First-principles data

DFT (r2SCAN) gives Rb5Li6B11O22 (space group C2, no. 5) an a of 11.636 Å, a lattice constant b of 7.111 Å, a c-axis length of 13.756 Å and a ∠(a, c) of 106.98 deg.

revTPSS gives silver phosphate (space group P-43n, no. 218) an a of 6.011 Å. In the lab, Ag3PO4 (P-43n) shows a = 6.01 Å (H2_1, diffraction).

r2SCAN0 predicts that iridium(III) sulfide (space group Pbcn, no. 60) has an a of 8.442 Å, a lattice constant b of 5.988 Å and a c-axis length of 6.135 Å.

DFT (r2SCAN) predicts that beta-NbPt3 has an a of 4.903 Å, a lattice constant b of 5.577 Å, a c-axis length of 9.352 Å and a ∠(a, c) of 100.65 deg. Experimentally, it has b = 5.537 Å (on the paper's own axes).